Calculated properties

## trirutile-type Bi2MgO6, Pb_Bi, 12.5% Pb
r2SCAN+rVV10 results
theoretical width of the largest electronic gap close to E_F: 0.246 eV
theoretical electronic gap between occupied and empty levels: 0.000 eV
experimental value: undoped Bi2MgO6 (P42/mnm): band gap = 1.8 eV (powder, optical band gap)

## hexagonal uranium disilicide, (11-20)-oriented surface, 6.0 Å film
PBEsol+SOC results
remark: doubtful: differences from other cells or methods may come from unequal k-meshes, smearings or other settings
largest local spin magnetic moment μ_spin: 1.510 μB
maximum magnitude of the site-projected orbital moment: 2.169 μB

## Hf4ZrTiS2Se10 (space group P1)
DFT-LDA results
remark: doubtful: it includes the strain energy of another functional's geometry
formation energy from the elements: -1.4 eV/atom

## trigonal ZrHfCN (space group P3m1, #156), (11-20)-oriented surface, 6.4 Å film
BEEF-vdW results
remark: doubtful: it includes the strain energy of another functional's geometry
surface energy: 2.8 J m-2